{"compound": "InAu2AsTe4", "space_group": "P1", "method": "HSE", "calculated band gap [eV]": 0.8}
{"compound": "In2Al2AsSb3", "space_group": "No. 25", "method": "HSE12s+SOC", "calculated band gap [eV]": 0.8}
{"compound": "In2CCl2", "space_group": "No. 164", "method": "HSE", "calculated band gap [eV]": 0.8}
{"compound": "hafnium tantalum niobium germanide Hf2TaNbGe2", "space_group": "No. 71", "system": "shear strain of +4.5% between the [001] and [010] directions", "method": "HSE", "calculated band gap [eV]": 0.0}
{"compound": "MnCrB2", "space_group": "Amm2", "system": "on the lattice of WCrB2", "method": "HSE", "calculated band gap [eV]": 0.0}
{"compound": "Ta-Nb-Ru compound TaNbRu", "space_group": "No. 69", "method": "TM", "calculated band gap [eV]": 0.0}
{"compound": "Ga3PAsBi", "space_group": "No. 44", "system": "lattice fixed to that of Ga3PAsSb", "method": "HSEsol", "calculated band gap [eV]": 0.5}
{"compound": "In4AlAs2Sb3", "space_group": "No. 44", "method": "GGA-PBEsol", "calculated band gap [eV]": 0.0}
{"compound": "potassium lead iodide K2PbI4", "space_group": "No. 12", "method": "PBE0", "calculated band gap [eV]": 3.9}
{"compound": "rubidium lithium hydride Rb4LiH5", "space_group": "No. 166", "method": "HSE", "calculated band gap [eV]": 3.8}
{"compound": "Pb3Sn2S2Se3", "space_group": "R3m", "system": "-1% biaxial strain in the (11-20) plane", "method": "GGA-PBEsol", "calculated band gap [eV]": 0.0}
{"compound": "beta-V2N", "space_group": "P-31m", "method": "HSE", "calculated band gap [eV]": 0.0}
{"compound": "SrAlInSnO6", "space_group": "R3", "method": "HSE", "calculated band gap [eV]": 3.8}
{"compound": "In7AlSb8", "space_group": "F-43m", "method": "GGA-PBEsol", "calculated band gap [eV]": 0.0}
{"compound": "Ba2SiSe5", "space_group": "No. 8", "method": "HISS", "calculated band gap [eV]": 2.2}
{"compound": "gallium vanadate", "space_group": "No. 82", "method": "r²SCAN", "calculated band gap [eV]": 3.8}
{"compound": "calcium silver silicide CaAg2Si2", "space_group": "No. 139", "method": "HSEsol", "calculated band gap [eV]": 0.0}
{"compound": "lanthanum lutetium oxide", "space_group": "No. 62", "system": "uniaxial strain ε = +1% along [100]", "experimental value": "unstrained LaLuO3 (perovskite, Pnma): optical gap = 5.6 eV", "method": "rev-vdW-DF2", "calculated band gap [eV]": 4.5}
{"compound": "In2TeS", "space_group": "No. 31", "method": "HSE", "calculated band gap [eV]": 1.8}
{"compound": "Cd2ZnTe3", "space_group": "P3m1", "method": "HSE", "calculated band gap [eV]": 1.5}
{"compound": "lead hafnium titanium oxide Pb2HfTiO6", "space_group": "No. 44", "method": "PBEsol+U", "calculated band gap [eV]": 1.5}
{"compound": "cesium niobium fluoride Cs2NbF4", "space_group": "No. 139", "method": "GGA-PBEsol", "calculated band gap [eV]": 0.0}
{"compound": "AgAlS2", "space_group": "Pna21", "experimental value": "AgAlS2 (chalcopyrite, I-42d): band gap = 3.13 eV", "method": "HSE", "calculated band gap [eV]": 3.3}
{"compound": "Sn3GeS2Se6", "space_group": "No. 156", "method": "r2SCAN+D3(BJ)-ATM", "calculated band gap [eV]": 0.3}
{"compound": "Ta-Ag-Cu compound Ta2AgCu", "space_group": "No. 99", "method": "HSE", "calculated band gap [eV]": 0.0}
{"compound": "MnRe3Ga4Si4", "space_group": "I4mm", "method": "revPBE0", "calculated band gap [eV]": 1.7}
{"compound": "Cu-Al compound CuAl5", "space_group": "No. 140", "method": "HSE", "calculated band gap [eV]": 0.0}
{"compound": "RbMgSb", "space_group": "P4/nmm", "system": "at 1.5 GPa", "method": "DD-PBE0", "calculated band gap [eV]": 1.9}
{"compound": "MgAl2SeS2Te", "space_group": "No. 1", "method": "SOGGA11-X", "calculated band gap [eV]": 5.0}
{"compound": "HfPt2Se5Te", "space_group": "No. 156", "method": "HSE06+D3(BJ)", "calculated band gap [eV]": 0.3}
{"compound": "Sc-Zr-Rh-Cu compound ScZrRhCu", "space_group": "No. 216", "system": "+1.5% isotropic strain within the (001) plane", "method": "HISS", "calculated band gap [eV]": 0.0}
{"compound": "trirutile MgBi2O6", "system": "uniaxial strain ε = +3% along [001]", "experimental value": "unstrained MgBi2O6 (trirutile, P42/mnm): band gap = 1.66 eV (powder, UV-Vis diffuse reflectance)", "method": "AM05", "calculated band gap [eV]": 0.0}